We ran SevenNet-l3i5 (machine-learned potential) on Cs1 I3 Pb1 (space group No. 140) (under uniaxial strain of +2.4% in the [100] direction) and found that its energy relative to the unstrained cell is 0.732 meV/atom and its uniaxial stress, positive in tension is 0.199 GPa.
When CsCl-type GdCd (in the CaCd lattice) is calculated with PET-OMat-S (machine-learned potential) (remark: without LO-TO splitting), the top optical phonon is 94 cm⁻¹.
We ran PET-OMAD-S (machine-learned potential) on In5AlN4As2 (space group Cm) and found that its volume is 18.2 Å³ per atom.
We ran SCAN on 15R-SiC and found that its density of states within about 0.2 eV of the Fermi level is 0.138 states/eV per atom.
When ScAlIn2O6 (space group R3) (+2.4% biaxial strain in the (10-10) plane, other dimensions held) is calculated with PBEsol, the mean electron mass is 0.31 electron masses.
When C1 Ge1 Hf1 Sn1 (space group No. 160) is calculated with PBEsol, the density of states within about 0.2 eV of the Fermi level is 0.382 states/eV per atom.
When Al3 La2 O9 Y1 (space group No. 65) is calculated with PBE, the mean electron mass is 0.54 electron masses.
As measured, CuCl (F-43m) has a band gap of 3.4 eV (4 K). We ran PBEsol on rocksalt CuCl and found that its theoretical smallest direct gap is 1.781 eV.
We ran vdW-DF-cx on S6 Sn1 Zn5 (space group No. 156) (remark: doubtful: the gap is so narrow that the bands may be inverted) and found that its mean electron mass is 0.79 electron masses.
When Mo3CoPt2Si3 (space group P3m1) is calculated with PBE, the volume is 16.1 Å³ per atom.
We ran optB88-vdW on Al2 B1 N6 Sc3 (space group No. 8) and found that its mean electron mass is 0.88 electron masses.
In the lab, SrTiO3 (Pm-3m) shows a band gap of 3.25 eV (cubic perovskite). We ran LDA (VWN) on cubic SrTiO$_{3}$ and found that its theoretical band gap is 1.79 eV.
We ran PBEsol on rhombohedral Ba$_{2}$BiTaO$_{6}$ (under biaxial strain of -3% in the (0001) plane, other dimensions fixed) and found that its hole mass (harmonic mean over directions) is 0.387 m_e.
As measured, unstrained ZnS (cubic, F-43m) has an electron mass of 0.34 m_e. We ran revPBE on zincblende ZnS (under biaxial strain of +2.4% in the (001) plane, other dimensions fixed) and found that its mean electron mass is 0.17 electron masses.
We ran r2SCAN on an isolated sheet of Ge1 Se1 (both in-plane lattice constants changed by -1.5%) and found that its electron affinity is 3.31 eV.
We ran PBE on Pb1 Sn1 (space group No. 221) and found that its density is 8.995 g/cm³, its mean distance to the nearest neighbour is 3.393 Å, its lattice constant a is 3.918 Å and its shortest distance from Pb to another atom is 3.393 Å.
When MoSi3C4 (space group Cm) is calculated with PBE, the energy of formation is 0.10 eV per atom.
When Cr3MnGaSn (space group P4mm) is calculated with PET-OMat-S (machine-learned potential), the energy of formation is 0.13 eV per atom.
Experiment gives Bi (phase not stated) a highest zone-centre phonon of 97 cm⁻¹ (single crystal, A1g mode, Raman spectroscopy). When Bi (space group No. 141) is calculated with r2SCAN (remark: without LO-TO splitting), the top optical phonon is 69 cm⁻¹.
We ran MACE-MPA-0 (machine-learned potential) on Ti3NO3 (space group R-3m) and found that its bulk modulus is 183 GPa.
We ran PET-OMAD-S (machine-learned potential) on N4 Ta1 Ti1 W2 (space group No. 156) and found that its lowest optical phonon at the zone centre (negative if imaginary) is -32.68 cm⁻¹.
When Co1 Ti1 (space group No. 221) (-3% biaxial strain parallel to (001)) is calculated with PET-OMat-S (machine-learned potential) (remark: not the ground state), the lowest optical phonon at the zone centre (negative if imaginary) is 221.5 cm⁻¹.
In the lab, ThO2 (Fm-3m) shows a band gap of 5.4 eV (fluorite (cubic), single crystal, spectroscopic ellipsometry). When ThO2 (space group Fm-3m) is calculated with HSE03, the theoretical smallest direct gap is 5.976 eV.
When tetragonal perovskite SrHfO$_{3}$ (-1.6% biaxial strain parallel to (001)) is calculated with PBE (remark: doubtful), the hole mass (harmonic mean over directions) is 2.507 m_e and the energy relative to the unstrained cell is 7.044 meV/atom.
When Ba2 O9 Sr1 Ti3 (space group No. 65) (under uniaxial strain of -1.2% in the [010] direction) is calculated with PBE, the lattice constant a is 5.661 Å, the lattice constant b is 16.73 Å, the lattice constant c is 4.006 Å, the density is 5.691 g/cm³, the mean distance to the nearest neighbour is 2.143 Å and the shortest distance from Ba to its first shell of neighbours is 2.792 Å.
When O8 Si3 Zr1 (space group No. 143) (pressurized to 1.5 GPa) is calculated with LAK, the theoretical band gap is 5.27 eV.
We ran r2SCAN on Co1 Ni2 Ru1 Si8 (space group No. 10) (-2% biaxial strain parallel to (001)) and found that its density of states within about 0.4 eV of the Fermi level is 0.230 states/eV per atom, its energy relative to the unstrained cell is 11.07 meV/atom and its mean in-plane stress, positive in tension is -6.722 GPa.
Experimentally, O2 Si1 (P212121) has a = 7.09, b = 7.22, c = 7.3 Å (diffraction, on the paper's own axes) and a density of 2.239 g/cm³ (β-tridymite, 428 K). When O2 Si1 (space group No. 19) is calculated with PBE, the lattice constant a is 7.098 Å, the lattice constant b is 7.188 Å, the lattice constant c is 7.189 Å, the density is 2.176 g/cm³, the mean distance to the nearest neighbour is 1.626 Å and the shortest distance from O to its first shell of neighbours is 1.625 Å.
We ran PBE on RbC8 (space group P6/mmm) (-1.5% biaxial strain in the (0001) plane) (remark: doubtful) and found that its density of states within about 0.2 eV of the Fermi level is 0.229 states/eV per atom.
We ran r2SCAN+D3(BJ)-ATM on H6 Li2 O10 S1 Se1 (space group No. 1) (-0.8% biaxial strain parallel to (010)) (remark: doubtful: this method may have relaxed the cell to another structure than the given one) and found that its volume is 9.3 Å³ per atom.
We ran PBE on In6GaAlN8 (space group Pm) and found that its shortest distance from Ga to its first shell of neighbours is 1.944 Å and its longest distance from Ga to its first shell of neighbours is 2.141 Å.
When Ga1 In3 S1 Se3 (space group No. 156) is calculated with PBE+D3(BJ), the energy of formation is -0.52 eV per atom.